{"formula": "hexagonal LuPtAs", "sg": "P-6m2, no. 187", "xc": "r²SCAN", "mean atomic volume [Å3/atom]": 19.4}
{"formula": "tetragonal Na2Ho3Ir4Sn4Si6", "sg": "P4/mbm, no. 127", "xc": "PBEsol", "ΔHf [eV/atom]": -0.52}
{"formula": "MnCoSi4", "sg": "P4/mmm", "xc": "r²SCAN", "mean atomic volume [Å3/atom]": 12.4}
{"formula": "tetragonal BaZrSb", "sg": "P4/nmm, no. 129", "xc": "r²SCAN", "ρ_calc [g/cm3]": 5.71, "cohesive energy per atom [eV/atom]": 4.26, "total DOS at the Fermi energy [per eV per atom]": 0.358}
{"formula": "tetragonal SrAl2Si3S10", "sg": "P4/mcc, no. 124", "xc": "r²SCAN", "shear modulus G [GPa]": 15, "modulus of elasticity [GPa]": 37}
{"formula": "BaLaSe2", "sg": "R-3m", "case": "(10-17) surface", "xc": "r²SCAN", "γ_surf [J m⁻²]": 0.62}
{"formula": "monoclinic Cs2BeSiTe4", "sg": "C2, no. 5", "xc": "DD-RSH-CAM with spin-orbit coupling", "computed Eg^dir − Eg (DD-RSH-CAM) [eV]": 0.11}
{"formula": "trigonal RbSiF5", "sg": "P-3m1, no. 164", "xc": "r²SCAN+rVV10", "shear modulus G [GPa]": 8, "modulus of elasticity [GPa]": 19}
{"formula": "orthorhombic Ba4Sc3TcO12", "sg": "Cmmm, no. 65", "xc": "r²SCAN", "magnetization M [Bohr magnetons per atom]": 0.00}
{"formula": "SrPt3O6", "sg": "Cmmm", "xc": "r²SCANh", "ΔHf [eV/atom]": -1.17}
{"formula": "Mg8Cd7Zn16PoTe32", "sg": "Cm", "case": "no spin", "xc": "HSEsol", "ρ_calc [g/cm3]": 5.31}
{"formula": "tetragonal Fe5Zn", "sg": "P4/mmm, no. 123", "xc": "r²SCAN", "mean atomic volume [Å3/atom]": 12.0}
{"formula": "tetragonal Ba3Lu2O6", "sg": "I4/mmm, no. 139", "case": "(102) surface", "xc": "r²SCAN", "γ_surf [J m⁻²]": 0.81}
{"formula": "rhombohedral KTlO2", "sg": "R-3m, no. 166", "xc": "HSE06", "computed direct band gap [eV]": 2.22, "computed band gap including spin-orbit coupling [eV]": 2.06, "ρ_calc [g/cm3]": 7.32, "energy relative to the most stable decomposition products [meV per atom]": -102}
{"formula": "MnMoO4", "sg": "Cmcm", "xc": "r²SCAN", "magnetization M [Bohr magnetons per atom]": 0.00}
{"formula": "Ba3PO2N2F", "sg": "C2/c", "xc": "r²SCAN", "ρ_calc [g/cm3]": 5.65, "energy relative to the most stable decomposition products [meV per atom]": -1, "cohesive energy per atom [eV/atom]": 5.24}
{"formula": "rhombohedral Cr2Si9C9P4", "sg": "R3m, no. 160", "xc": "r²SCAN", "compression modulus [GPa]": 205}
{"formula": "orthorhombic TiCuGaGe", "sg": "Pmmm, no. 47", "xc": "r²SCAN", "compression modulus [GPa]": 128}
{"formula": "MnC4O5N", "sg": "C2/c", "case": "neutral O vacancy", "xc": "r²SCAN+rVV10", "total magnetic moment change ΔM upon vacancy formation [μB]": 0.00}
{"formula": "trigonal GaTi4Se8Cl3", "sg": "P3m1, no. 156", "xc": "r²SCAN+rVV10", "magnetization M [Bohr magnetons per atom]": 0.00}
{"formula": "double perovskite Ca3WO6", "xc": "HSEsol", "ΔHf [eV/atom]": -2.93, "lab value": "formation enthalpy = -2930 kJ/mol, or -3.04 eV/atom (298 K, thermochemical tables)"}
{"formula": "orthorhombic ZnGa2GeAsP3", "sg": "Cmc2_1, no. 36", "xc": "r²SCAN", "r2SCAN-calculated ε_inf": 10.43}
{"formula": "Ni23Ge6Se4", "sg": "C222", "case": "rich: Ni", "xc": "r²SCAN+rVV10", "surface formation energy of the most favourable termination of the easiest face at the Ni-rich extreme [J m⁻²]": 0.05, "work function Φ for the most stable facet and termination at the Ni-rich limit [eV]": 4.80}
{"formula": "rhombohedral Al3MoO6", "sg": "R-3, no. 148", "case": "(0001) surface", "xc": "r²SCAN+U", "ionization potential [eV]": 5.60}